DFT results

GaTi2TaO8 [Pc], (210) surface by r2SCAN meta-GGA -> surface energy σ 1.33 J m⁻²
Cs$_3$Sb$_2$Br$_6$Cl$_3$ [P-3m1, trigonal] by r2SCAN+rVV10 -> mean atomic volume 34.8 Å3/atom
HfGeAs2 [Cmc21] by r2SCAN+rVV10 -> total magnetic moment per atom 0.00 Bohr magnetons per atom
BaFe$_8$In$_4$V$_2$O$_{24}$ [P-3m1, trigonal] by r2SCAN+U -> modulus of elasticity in shear 57 GPa, elastic modulus 154 GPa
LaAgMgSe$_3$ (lanthanum silver magnesium selenide) [Pnma, orthorhombic] by r2SCAN meta-GGA -> formation energy per atom -1.46 eV atom⁻¹
SnSe (tin selenide) [I4/m, tetragonal] by vdW-DF3-opt2 -> mean atomic volume 31.9 Å3/atom [experimental value: SnSe (Fm-3m): volume = 27.27 Å³/atom (diffraction)]
MgAlBO4 [Pnma] by G0W0 with the Bethe-Salpeter equation (from r2SCAN) -> calculated optical band gap (G0W0-BSE) 9.33 eV, lowest G₀W₀-BSE excitation energy at Q = 0 9.41 eV, calculated E$_b$ of the optical-gap exciton 0.70 eV
NaInSnO$_4$ (sodium indium tin oxide) [P4$_1$22, tetragonal], (2 1 0) surface plane by r2SCAN meta-GGA -> surface energy σ 1.24 J m⁻²
LaNiInRuO6 [P2/c] by r2SCAN+U -> mean atomic volume 11.8 Å3/atom
NaAg$_2$Cu$_2$Fe$_5$Se$_{10}$ [P2, monoclinic] by r2SCAN meta-GGA -> total magnetic moment per atom 0.00 Bohr magnetons per atom
Cu$_3$NbO$_4$ (copper niobium oxide) [P1, triclinic] by r2SCAN meta-GGA -> total magnetic moment per atom 0.00 Bohr magnetons per atom
YScO2(O2) [Imma] by r2SCAN meta-GGA -> mean atomic volume 11.8 Å3/atom